When strontium scandium oxide (SrSc2O4) in Ama2 is calculated with PBEsol, the V/N is 16.7 A^3/atom.
We ran HSE06+D3 on C14H8Se2 in P21/c (P = 3 GPa) and found that its V/N is 10.0 A^3/atom. In the lab, C14H8Se2 (P21/c) at ambient pressure shows a volume of 12.07 Å³/atom (298 K, diffraction).
We ran PBEsol on strontium lanthanum aluminum germanide (SrLa2Al2Ge4) in P1 (P1 ordering) and found that its V/N is 22.9 A^3/atom.
We ran PET-OMat-S (machine-learned potential) on intermetallic HfFe2 in Fd-3m and found that its V/N is 14.0 A^3/atom.
When CdGePAs in Cc is calculated with HSE06, the V/N is 23.8 A^3/atom.
When intermetallic CrPt6Cu in Fm-3m (P = 2 GPa) is calculated with PET-OMat-S (machine-learned potential), the V/N is 14.6 A^3/atom.
We ran r2SCAN+D3(BJ) on gallium niobium fluoride (GaNbF8) in Cmmm (remark: doubtful: two programs disagree under rev-vdW-DF2) and found that its V/N is 12.2 A^3/atom.
We ran PET-MAD-S 1.6 (machine-learned potential) on intermetallic Ti7W5 in Cmmm and found that its V/N is 16.5 A^3/atom.
We ran HSE06 on niobium arsenide (NbAs) in Cmcm and found that its V/N is 16.9 A^3/atom. In the lab, NbAs (I41md) shows a volume of 17.39 Å³/atom (diffraction).
We ran r2SCAN on Ag2BaSiSe4 in I-42m and found that its V/N is 26.3 A^3/atom.
When GaBN2 in P-6m2 is calculated with r2SCAN+rVV10, the V/N is 12.5 A^3/atom.
When MnC18N5H16O4 in P-1 (ε_[001] = +4.5%, uniaxial) is calculated with r2SCAN+rVV10, the V/N is 9.7 A^3/atom. Experimentally, unstrained MnC18N5H16O4 (P-1) has a volume of 9.96 Å³/atom (296 K, diffraction).
When Mg4Pb3S6Se in R3m is calculated with r2SCAN, the V/N is 27.7 A^3/atom.
We ran rev-vdW-DF2 on As2Se3 in C2/m (P = 4.5 GPa) and found that its V/N is 21.5 A^3/atom. Measurements on As2Se3 (C2/m) at ambient pressure find a volume of 23.13 Å³/atom (diffraction).
When C6H2Ga2Cl2O4 in P-1 (ε_[100] = +0.8%, uniaxial) is calculated with HSE06+D3, the V/N is 13.3 A^3/atom.
When intermetallic MoWCo4Ni2 in Cmmm (-1.2% equibiaxial strain in (010)) is calculated with r2SCAN, the V/N is 11.3 A^3/atom.
When CoPt3 in Pm-3m is calculated with AM05, the V/N is 13.9 A^3/atom. In experiments on it, the volume is 14.06 Å³/atom (diffraction).
We ran r2SCAN on W4Ni in I4/m and found that its V/N is 15.1 A^3/atom.
When lithium cadmium aluminum selenide (LiCd2AlSe4) in I-4 is calculated with r2SCAN, the V/N is 25.7 A^3/atom.
We ran SevenNet-l3i5 (machine-learned potential) on Sn3Ag3Y3SrBa2 in Imm2 (-2% equibiaxial strain in (100)) and found that its V/N is 29.3 A^3/atom.
We ran CHGNet 0.3.0 (machine-learned potential) on scandium nickel cobalt germanide (ScNiCoGe) in F-43m (P = 15 GPa) and found that its V/N is 12.4 A^3/atom.
We ran PET-OMat-S (machine-learned potential) on intermetallic FeCoPtMn5 in Pmm2 and found that its V/N is 11.9 A^3/atom.
When intermetallic Sc2TaCo2 in Cmmm is calculated with HSE06, the V/N is 17.1 A^3/atom.
We ran HSE06 on lanthanum zinc platinum oxide (La2ZnPtO6) in C2/m and found that its V/N is 12.6 A^3/atom.